Computed values

| Crystal | Space group | Case | measured | Method | Result |
|---|---|---|---|---|---|
| CaLa2S4 | I-42d | Y_{Ca}, substituted fraction x = 1/4 | undoped CaLa2S4 (Th3P4 type, I-43d): band gap 2.7 eV (powder) | DFT (PBEsol) | computed largest gap near E_F 1.846 eV; computed HOMO-LUMO energy gap ΔE_HL 0.000 eV |
| ordered BiSbS1.5Te1.5 | Cm | - | - | r2SCAN0 | computed largest gap near E_F 1.328 eV; computed HOMO-LUMO energy gap ΔE_HL 1.328 eV |
| ordered Hf0.75Zr0.25O2 | P1 | V_{O}⁰ (site 1 of 8), 36 atoms/cell | - | HSE06@PBE | computed largest gap near E_F 3.673 eV; computed HOMO-LUMO energy gap ΔE_HL 1.922 eV |
| ordered MoSe0.5Te1.5 | P3m1 | Mo_{Te}⁰ (site 3 of 3), 24 atoms/cell | - | DFT (LDA) | computed largest gap near E_F 0.254 eV; computed HOMO-LUMO energy gap ΔE_HL 0.000 eV |
| B-type Sc2O3 | C2/m | - | Sc2O3 (cubic, Ia-3): band gap 6.0 eV | DFT (LDA) | computed largest gap near E_F 3.394 eV; computed HOMO-LUMO energy gap ΔE_HL 3.394 eV |
| LuScSi2O7 | C2 | V_{O}⁰ (site 1 of 4), 33 atoms/cell | - | PBE0 | computed largest gap near E_F 5.079 eV; computed HOMO-LUMO energy gap ΔE_HL 5.079 eV |
| RbYS2 | R-3m | V_{S}⁰, 28 atoms/cell | RbYS2 (R-3m): band gap 4.04 eV (doped, band edge in photoluminescence excitation) | hybrid DFT (HSE06) | computed largest gap near E_F 2.729 eV; computed HOMO-LUMO energy gap ΔE_HL 0.601 eV; total magnetization of the cell 0.000 Bohr magnetons; largest on-site spin moment 0.000 Bohr magnetons |
| Ga5AlP2As4 | R3 | Al_{Ga}⁰ (next to 4 As), 24 atoms/cell | - | DFT (PBEsol) | computed largest gap near E_F 0.853 eV; computed HOMO-LUMO energy gap ΔE_HL 0.853 eV |
| ordered Hg0.4Zn0.6S | Cm | V_{S}⁰ (site 4 of 5), 30 atoms/cell | - | DFT (PBE) | computed largest gap near E_F 0.499 eV; computed HOMO-LUMO energy gap ΔE_HL 0.499 eV |
| SnBiSbS4 | - | V_{Sb}⁰ in a sheet, 28 atoms/cell | - | LAK | computed largest gap near E_F 0.634 eV; computed HOMO-LUMO energy gap ΔE_HL 0.000 eV |
| CaCH2O3Cl | C2/m | neutral Li interstitial, 32-atom cell | - | HSE06@PBE | computed largest gap near E_F 3.827 eV; computed HOMO-LUMO energy gap ΔE_HL 1.113 eV; total magnetization of the cell 1 Bohr magnetons; largest on-site spin moment 0.108 Bohr magnetons |
| Al5PAs4 | Cm | neutral As vacancy (site 1 of 4), 30-atom cell | - | MS2 | computed largest gap near E_F 0.929 eV; computed HOMO-LUMO energy gap ΔE_HL 0.000 eV |